## triclinic Ta3NbN4O4 [P1]
EV93 results
mean high-frequency relative permittivity: 8.723
directionally averaged long-wavelength refractive index: 2.954

## tetragonal Rb2TiBr2Cl4 [I4/mmm]
r2SCAN+D3(BJ) results
mean high-frequency relative permittivity: 3.445
directionally averaged long-wavelength refractive index: 1.856
signed birefringence (nε − nω): 0.083

## monoclinic AgAu2TeSe3Br [Cm]
DFT-PBEsol results
remark: doubtful
mean high-frequency relative permittivity: 13.95
directionally averaged long-wavelength refractive index: 3.734

## Mg2In2BrCl5 [I4/mmm]
DFT (r2SCAN) results
mean high-frequency relative permittivity: 3.901
directionally averaged long-wavelength refractive index: 1.975
signed birefringence (nε − nω): -0.039

## SrBe2PAs [I4mm]
DFT-PBEsol results
remark: doubtful
mean high-frequency relative permittivity: 13.96
lattice thermal conductivity at 300 K, averaged over x, y and z: 5.200 W/m-K
κ_lat ⊥ c at 300 K: 6.206 W/m-K
c-axis lattice thermal conductivity at 300 K: 3.188 W/m-K
orientation-averaged phonon thermal conductivity at 300 K for isotopically pure material: 5.212 W/m-K
directionally averaged long-wavelength refractive index: 3.736

## tetragonal Cs2O8IBr [I-4m2], under biaxial strain of +1.5% in the (001) plane, other dimensions fixed
HLE16 results
mean high-frequency relative permittivity: 2.126
directionally averaged long-wavelength refractive index: 1.458
signed birefringence (nε − nω): -0.008

## tetragonal strontium tin nitride SrSnN2 [I-42d]
DFT-PBEsol results
remark: doubtful
mean high-frequency relative permittivity: 6.578
directionally averaged long-wavelength refractive index: 2.565

## orthorhombic Al2BiSbO8 [Immm]
SOGGA11 results
remark: doubtful
mean high-frequency relative permittivity: 4.405
directionally averaged long-wavelength refractive index: 2.099

## rhombohedral Ti2Pt2GePb [R3m]
DFT (r2SCAN) results
remark: doubtful
mean high-frequency relative permittivity: 20.01
directionally averaged long-wavelength refractive index: 4.473

## monoclinic Ag2B2SeTe3 [C2], biaxial ε∥ = -1.5%, (001) plane
DFT (r2SCAN) results
remark: doubtful
mean high-frequency relative permittivity: 9.906
directionally averaged long-wavelength refractive index: 3.147

## cubic silver indium aluminum fluoride AgIn2AlF6 [Fm-3m]
DFT-PBEsol results
mean high-frequency relative permittivity: 3.725
directionally averaged long-wavelength refractive index: 1.930
signed birefringence (nε − nω): 0.000

## orthorhombic ordered CaS0.25Se0.75 [Cmmm], biaxial ε∥ = -2.4%, (001) plane
r2SCAN+D4 results
mean high-frequency relative permittivity: 5.045
directionally averaged long-wavelength refractive index: 2.246

## zincblende BeSe [F-43m], under biaxial strain of +1% in the (001) plane, other dimensions fixed
DFT-PBEsol results
mean high-frequency relative permittivity: 6.097
directionally averaged long-wavelength refractive index: 2.469
signed birefringence (nε − nω): -0.009
observed: unstrained BeSe (F-43m): electronic permittivity 6.1

## orthorhombic MgHF [I212121]
r2SCAN+D3(BJ)-ATM results
mean high-frequency relative permittivity: 1.604
directionally averaged long-wavelength refractive index: 1.266

## tetragonal barium aluminum oxide Ba2Al2O5 [I-42m]
PBEsol+D3(BJ) results
mean high-frequency relative permittivity: 3.859
directionally averaged long-wavelength refractive index: 1.964
signed birefringence (nε − nω): -0.005

## tetragonal ordered AgBr0.2I0.8 [I4/mmm], under biaxial strain of +2% in the (110) plane, other dimensions fixed
DFT-PBEsol results
mean high-frequency relative permittivity: 7.654
directionally averaged long-wavelength refractive index: 2.767

## trigonal zirconium titanium nickel silicide ZrTi2Ni3Si3 [P3m1], biaxial ε∥ = +3%, (0001) plane
DFT-PBEsol results
remark: doubtful
mean high-frequency relative permittivity: 21.72
directionally averaged long-wavelength refractive index: 4.660

## monoclinic KNa2POS3 [Cm], biaxial ε∥ = +4.5%, (001) plane
r2SCAN+D3(BJ)-ATM results
mean high-frequency relative permittivity: 3.217
directionally averaged long-wavelength refractive index: 1.794

## rhombohedral LaTlSeTe [R3m]
DFT (r2SCAN) results
mean high-frequency relative permittivity: 7.586
directionally averaged long-wavelength refractive index: 2.754

## Sr4SnTe5 [I4/mmm], -1.5% uniaxial strain along [001]
DFT (r2SCAN) results
remark: doubtful
mean high-frequency relative permittivity: 9.007
directionally averaged long-wavelength refractive index: 3.001

## monoclinic LuScSe2O6F2 [Pm]
DFT-PBEsol results
mean high-frequency relative permittivity: 3.332
directionally averaged long-wavelength refractive index: 1.825

## tetragonal lead zinc selenide PbZnSe2 [I-42d]
DFT-PBEsol results
remark: doubtful
mean high-frequency relative permittivity: 12.85
directionally averaged long-wavelength refractive index: 3.585

## orthorhombic magnesium zirconium oxide Mg2ZrO4 [Pbam]
DFT (LDA) results
mean high-frequency relative permittivity: 3.818
directionally averaged long-wavelength refractive index: 1.954

## orthorhombic MgZn3O2S2 [Pmm2]
DFT-PBEsol results
mean high-frequency relative permittivity: 7.023
directionally averaged long-wavelength refractive index: 2.650

## trigonal cesium lithium tin bromide CsLiSnBr6 [P312]
DFT-PBEsol results
mean high-frequency relative permittivity: 3.199
directionally averaged long-wavelength refractive index: 1.788

## monoclinic cesium rubidium copper phosphide Cs3RbCu2P2 [Pm], biaxial ε∥ = -1.2%, (100) plane
DFT-PBEsol results
remark: doubtful
mean high-frequency relative permittivity: 7.262
directionally averaged long-wavelength refractive index: 2.695

## Tl2TiBr6 [C2/m]
DFT-PBEsol results
mean high-frequency relative permittivity: 6.010
directionally averaged long-wavelength refractive index: 2.451

## orthorhombic cesium palladium selenide Cs2PdSe2 [Immm]
DFT-PBEsol results
remark: doubtful
mean high-frequency relative permittivity: 6.692
lattice thermal conductivity at 300 K, averaged over x, y and z: 1.812 W/m-K
orientation-averaged phonon thermal conductivity at 300 K for isotopically pure material: 1.823 W/m-K
directionally averaged long-wavelength refractive index: 2.587

## monoclinic Sr2Ca4TeSeS4 [C2]
DFT (r2SCAN) results
mean high-frequency relative permittivity: 4.806
directionally averaged long-wavelength refractive index: 2.192

## Fr2Ag3I2Br3 [C2/m]
GAM results
mean high-frequency relative permittivity: 3.777
directionally averaged long-wavelength refractive index: 1.943

## tetragonal CsSrH2F [P4/mmm], under biaxial strain of +3% in the (001) plane, other dimensions fixed
DFT-PBEsol results
mean high-frequency relative permittivity: 2.959
directionally averaged long-wavelength refractive index: 1.720
signed birefringence (nε − nω): -0.026
frequency of the lowest Γ-point optical mode (negative values denote imaginary frequencies): 12.20 1/cm

## monoclinic barium strontium magnesium phosphide BaSrMgP2 [Cm]
DFT-PBEsol results
remark: doubtful
mean high-frequency relative permittivity: 8.542
directionally averaged long-wavelength refractive index: 2.923